Task: estimate the r2SCAN+rVV10 result for ordered GaGeTe0.75S0.25 (Pm, no. 6).
Answer: volume 26.5 Å³ per atom

Q: What does PET-OMAD-S (machine-learned potential) give for chalcopyrite CuGaSe2 (I-42d)?
A: The volume is 21.5 Å³ per atom.
In experiments on it, the volume is 21.76 Å³/atom (293 K, diffraction).

Task: estimate the PBEsol result for Li5AgCu4 (Cmmm) (-0.75% uniaxial strain along [100]).
Answer: volume 13.4 Å³ per atom

Q: What does HSE06 give for Ta2NbMo5 (C2/m, no. 12)?
A: The volume is 16.2 Å³ per atom.

Task: estimate the MACE-MPA-0 (machine-learned potential) result for Cu4ZrS4 (I-42m, no. 121).
Answer: volume 18.7 Å³ per atom

Q: What does PET-MAD-S 1.6 (machine-learned potential) give for Ga3AlPBiAs2 (Pm, no. 6)?
A: The volume is 24.2 Å³ per atom.

Q: What does rVV10 give for SnPbGe2Te6 (P312, no. 149)?
A: The volume is 33.7 Å³ per atom.

Task: estimate the HSE06+D3 result for bismuth sulfide iodide (P3m1, no. 156).
Answer: volume 33.4 Å³ per atom
Experiment gives BiSI (Pnma) a volume of 29.62 Å³/atom (diffraction).